Computed values

inverse perovskite LiSrH3 [Pm-3m]; HSE06@PBE; theoretical band gap: 2.87 eV
FeCoPt₄Ni₄ [P4mm, tetragonal]; HSE12s; theoretical band gap: 0.00 eV
Pb₇SSe₄Te₂ [R3̄m, rhombohedral], +1.6% axial strain in the [112̄0] direction; HSE; theoretical band gap: 0.84 eV
Pb4Zn3Te7 [R3m]; rMS-RPBEl; theoretical band gap: 0.00 eV
Pt₇Ni₂ [P3̄1m, trigonal], without spin polarization; LDA; theoretical band gap: 0.00 eV
Pd7AgCuSn3 [Imm2]; HISS; theoretical band gap: 0.00 eV
V₄CdO₁₀ [Amm2, orthorhombic]; HSE (remark: doubtful); theoretical band gap: 1.92 eV
Ge2Te5 [C2/m], +3.6% shear strain between [100] and [010]; r²SCAN; theoretical band gap: 0.17 eV
Mn₃MoO₆ [R3̄, rhombohedral]; HSE; theoretical band gap: 1.21 eV
Sr₃GeH₂ [Cmcm, orthorhombic]; HSE; theoretical band gap: 0.77 eV
ScMnGa [P4/nmm]; HSE; theoretical band gap: 0.00 eV
C₃H₃N₇O₃ [P1̄, triclinic]; CAM-B3LYP; theoretical band gap: 7.49 eV
Zn₂Si₂P₃Sb [C2, monoclinic]; LDA; theoretical band gap: 0.83 eV
Sc2PtPdGa2 [P-6m2], on the lattice of Ti2PtPdGa2; HSEsol; theoretical band gap: 0.00 eV
pyrochlore bismuth stannate [Fd3̄m, cubic]; DD-r²SCANH; theoretical band gap: 4.29 eV [experiment: Bi2Sn2O7 (phase not stated): optical gap = 2.79 eV (powder, direct-transition Tauc plot, UV-vis diffuse reflectance)]
Ag₂CdSiSe₃Te [Cm, monoclinic], under 1 GPa pressure; r²SCAN; theoretical band gap: 0.70 eV
YLuTi₂O₆ [P3̄m1, trigonal], constrained to the YLuAl₂O₆ lattice; PBEsol+DMFT; theoretical band gap: 0.00 eV
Ir₂MnZn₅ [I4/mmm, tetragonal]; r²SCAN; theoretical band gap: 0.00 eV
C2H6Cu [P21/c]; rVV10; theoretical band gap: 0.00 eV
Pb2HgZnSe4 [Pm]; HSE; theoretical band gap: 1.66 eV
GeCl3 [R-3], at 2 GPa; r²SCAN+D3(BJ); theoretical band gap: 4.00 eV
Mg3HgTeSe3 [R3m]; RS-DDH; theoretical band gap: 2.08 eV
r-boron nitride; B3LYP; theoretical band gap: 5.81 eV [experiment: optical gap = 5.95 eV (3-layer polytype, 8 K, micro-photoluminescence)]
Mg₂SiSe₄ [P3̄m1, trigonal]; HSE; theoretical band gap: 2.24 eV